Calculated properties

With LAK, we obtain for Ti4Nb3Al9 (P4/mmm) a density of states within about 0.4 eV of the Fermi level of 0.547 states/eV per atom.
Calculations on BiSbSeTe2 (R3m) with HSE06@PBE yield a computed smallest direct gap of 0.444 eV.
Calculations on a neutral Ge vacancy in Li2Be2GeS (P4mm) (vs. pure elements, 24 atoms/cell) with PBE yield a formation energy of 2.61 eV.
With PET-OMat-S (machine-learned potential), we obtain for Heusler TiCo2Sn (Fm-3m) a volume of 14.1 Å³/atom. Experiment gives it a volume of 14.02 Å³/atom (diffraction).
With PBEsol, we obtain for a neutral Mg vacancy (site 2 of 2) in Mg2TiGeO6 (R3) (40-atom cell) a net spin moment of the cell of 2 μB and a largest spin moment on one atom of 0.294 μB.
Calculations on Se-site S (site 2 of 4) in ordered Hf0.75Zr0.25Se2 (P2/m) (site fraction 1/16) with rev-vdW-DF2 yield a substitution energy of -0.56 eV.
With PET-MAD-S 1.6 (machine-learned potential), we obtain for a (010) slab of AlBNP (Cm) (t_film = 4.6 Å) a surface energy of 1.06 J/m2.
Calculations on Cd-site Au in ordered Cd0.5Hg0.5S0.5Se0.5 (R3m) (site fraction 1/7) with PET-OMat-S+D3(BJ) (machine-learned potential) yield a substitution energy of 1.93 eV.
With r2SCAN, we obtain for Ge-site Ga (site 5 of 5) in ordered Si0.5Ge2.5N4 (Pm) (site fraction 1/10) (remark: doubtful) a net spin moment of the cell of 0.092 μB and a largest spin moment on one atom of 0.013 μB.
With optB88-vdW, we obtain for a 2D slab of In3Se2S (Cm) (2-layer-thick film) a computed band gap of 1.16 eV.
With PBEsol, we obtain for Hf-site Mo (next to 3 C and 3 N) in Hf2CN (R-3m) (-0.5% equibiaxial strain in (0001) ∥ cubic {111}, replacing 1 in every 16) a density of states within about 0.4 eV of the Fermi level of 0.260 states/eV per atom.
Calculations on a 2D slab of MnBi2S4 (R-3m) (2-layer-thick film) with rev-vdW-DF2 yield an electron affinity of 4.89 eV.